First-principles data

crystal, space group, system, experiment, theory, remark, work function [eV]
Ru2RhAl3, P4/mmm, "(110) surface, 6.3 Å film", -, DFT-HSE06, -, 4.82
HfTa₂Mn₃, -, "slab cut parallel to the (110) plane, about 9 Å thick, with Co for the outermost Mn", -, DFT-PBEsol, -, 4.41
Y₃InS(100) surface, Cmcm, 7.8 Å film, -, DFT-HSE06, -, 2.96
Hf₃TaS₂Se₆, P2/m, "two-dimensional structure, 2 layers", -, rVV10, -, 5.11
La4AgZn2Al, R-3m, "(10-10) surface, 6.1 Å film", -, mBEEF, -, 3.03
Eu₂O₂S(101̄1) surface, P3̄m1, 8.9 Å film, -, DFT-r2SCAN, -, 2.63
TaOsSb(110) surface, F4̄3m, 6.5 Å film, -, DFT-HSE06, -, 4.29
NbPtCu(112̄0) surface, P6̄m2, 4.3 Å film, -, DFT (LDA), -, 4.95
Zr₂NbAg, -, "slab cut parallel to the (110) plane, about 7 Å thick, with Au for the outermost Ag", -, DFT-HSE06, -, 4.19
LiTiFePt(110) surface, F4̄3m, 8.3 Å film, -, DFT (LDA), -, 3.89
Ti₄CP₂N(112̄0) surface, P3̄m1, 7.8 Å film, -, DFT-HSE06, -, 4.06
Ti₂TaSi₆(001) surface, C222, 13.1 Å film, -, r2SCAN+SOC, -, 3.85
Cu₃Al₅(100) surface, C2/m, 13.9 Å film, -, AM05, -, 4.25
Sr₄Mg₃Zn₂(110) surface, C2/m, 4.3 Å film, -, DFT-PBEsol, -, 2.59
ScNbRuRh, F-43m, "(110) surface, 6.7 Å film", -, r2SCAN+D3(BJ)-ATM, -, 4.25
SrBiAs, Cmcm, "(001) surface, 10.8 Å film", -, DFT-HSE06, -, 3.71
MgLaZnIn2, I-4m2, "(100) surface, 9.0 Å film", -, MS0, -, 3.23
Ti₃W(001) surface, Cmcm, 6.6 Å film, -, DFT-HSE06, -, 4.44
CaPd2Sn, Pmmn, "(100) surface, 11.4 Å film", -, DFT-PBEsol, -, 3.64
MoRu4Al3, I4/mmm, "(100) surface, 6.4 Å film", -, HISS, -, 4.80
AuSn₅P₄(100) surface, I4/mmm, 5.9 Å film, -, DFT-r2SCAN, "doubtful: the cells may differ in a second way, such as a distortion that only some of them made, so their differences needn't come from the stated change", 4.65
Fe₂Pd₈Ag(100) surface, C2/m, 13.2 Å film, -, HSE12, "doubtful: the cells may be in different spin or electronic states, so their differences needn't come from the stated change", 4.54
LaPt, -, "(110) film, about 13 Å thick", -, PBEsol+SOC, -, 3.32
Y2C electride, R-3m, "(11-20) surface, 7.1 Å film", "Y2C (R-3m): work function = 2.9 eV (polycrystal, photoelectron spectroscopy)", SG4, -, 2.69